crystal	symmetry	functional	mean atomic volume [A^3/atom]	experiment
Bi2I4O13	P212121	vdW-DF3-opt2	15.5	volume = 15.62 Å³/atom (163 K, diffraction)
tetragonal Fe<sub>2</sub>B	-	revPBE+D3	8.7	volume = 9.24 Å³/atom (diffraction)
BiTeI	P3m1	vdW-DF-cx	37.3	-
C15 ZrFe<sub>2</sub>	Fd-3m	r2SCAN+D4	14.8	volume = 14.83 Å³/atom (diffraction)
K<sub>2</sub>ReH<sub>9</sub>	P-62m	r2SCAN+D4	11.8	volume = 12.30 Å³/atom (diffraction)
goslarite (ZnSO<sub>4</sub>·7H<sub>2</sub>O)	-	MS2	9.0	-
ZrCl<sub>3</sub>	P6<sub>3</sub>/mcm	PET-OMat (a learned potential that was trained on PBE), at its own relaxed structure and not DFT's	33.0	ZrCl3 (C2/m): volume = 40.84 Å³/atom (diffraction)
rock salt MgO	-	AM05	9.4	volume = 9.34 Å³/atom (diffraction)